{"formula": "Mg3TiRh4", "sg": "P4/mmm, #123", "xc": "DFT-HSE06", "volume [Å³ per atom]": 14.5}
{"formula": "Ta3Cr", "sg": "P4/mmm, #123", "xc": "optPBE-vdW", "volume [Å³ per atom]": 16.7}
{"formula": "AgGaTe2", "sg": "I-42d", "case": "-2.25% uniaxial strain along [110]", "xc": "DFT-r2SCAN", "volume [Å³ per atom]": 30.5, "expt.": "unstrained AgGaTe2 (I-42d): volume 29.51 Å³/atom (diffraction)"}
{"formula": "CuAsTe", "sg": "P-3m1", "xc": "DFT-r2SCAN", "volume [Å³ per atom]": 25.0}